We ran rev-vdW-DF2 on orthorhombic PHF2 in No. 19 and found that its volume is 13.4 Å³/atom.
When TiTaC2 in R-3m (+1% uniaxial strain along [0001]) is calculated with PET-OMat-S (machine-learned potential), the volume is 10.8 Å³/atom.
When cubic SnSi2 in No. 225 (pressurized to 3 GPa) is calculated with GGA-PBEsol, the volume is 21.6 Å³/atom.
We ran PET-OMat-S (machine-learned potential) on SnGeHf2O8 in Cmm2 (at 6 GPa) and found that its volume is 11.6 Å³/atom.
We ran GGA-PBEsol on cubic MoW3 in No. 225 (under biaxial strain of -2% in the (001) plane) and found that its volume is 15.2 Å³/atom.
When rhombohedral YMo6S8 in No. 148 is calculated with SevenNet-l3i5 (machine-learned potential), the volume is 18.3 Å³/atom.
When orthorhombic ZrSi2O6 in No. 21 is calculated with PW91, the volume is 17.5 Å³/atom.
When orthorhombic CaNiBO4 in No. 37 is calculated with PBE+U, the volume is 13.7 Å³/atom.
We ran MEAM (force field) on trigonal Co9Cu5 in No. 156 (under biaxial strain of -1.6% in the (0001) plane) and found that its volume is 11.2 Å³/atom.
When orthorhombic Ga4AlAs5 in No. 44 (uniaxial [100] strain of -1.5%) is calculated with SevenNet-0 (machine-learned potential), the volume is 23.6 Å³/atom.
We ran PET-OMat-S (machine-learned potential) on rhombohedral YAlN2 in No. 160 and found that its volume is 14.5 Å³/atom.
When cubic Ta4GeC3 in No. 215 (uniaxial [001] strain of +1%) is calculated with LDA, the volume is 15.6 Å³/atom.
When chalcopyrite CuGaTe2 in No. 122 is calculated with PET-OMAD-S (machine-learned potential), the volume is 26.9 Å³/atom.
Experiment gives MgSiO3 (Pbca) a volume of 10.41 Å³/atom (diffraction). When monoclinic MgSiO3 in No. 12 is calculated with PET-MAD-S 1.6 (machine-learned potential), the volume is 10.0 Å³/atom.
When WCoSi in Amm2 (+0.8% uniaxial strain along [010]) is calculated with PET-OMAD-S (machine-learned potential), the volume is 12.1 Å³/atom.
We ran GGA-PBEsol on monoclinic In5Ga3Te8 in No. 5 and found that its volume is 29.6 Å³/atom.